Computed values

Fe4TaLaSi4 [C2/m] by SevenNet-0 (machine-learned potential) => Voigt–Reuss–Hill shear modulus 51.98 GPa, Hill-averaged Young's modulus 142.1 GPa
TaSi4C5 [R3m] by DFT (PBEsol) => enthalpy of formation -0.10 eV per atom
ordered RuSn0.75Si0.25 [R3] by PET-OMat-S (machine-learned potential) => bulk modulus K 150 GPa
TiMoN2 [P-6m2], -1.5% biaxial strain in the (0001) plane, other dimensions held by DFT (PBEsol) => density of states within about 0.2 eV of the Fermi energy 0.504 states/eV per atom, energy relative to the unstrained structure 9.915 meV per atom, average in-plane stress (σxx + σyy)/2 (tensile > 0) -10.99 GPa
NbZrHfN3 [P3m1] by PBE+D3(BJ) => volume 11.3 Å3/atom
Co3PtGeSi3 [Pm] by DFT (PBE) => volume 13.0 Å3/atom
spinel trizirconium tetranitride by DFT-LDA => volume 13.0 Å3/atom [experimental value: Zr3N4 (I-43d): volume = 10.94 Å³/atom (diffraction)]
tungsten tetraboride (WB4) [Immm], (001)-plane biaxial strain: +1.5% by DFT (PBEsol) => lowest zone-center optical phonon frequency (negative if imaginary) 290.9 cm⁻¹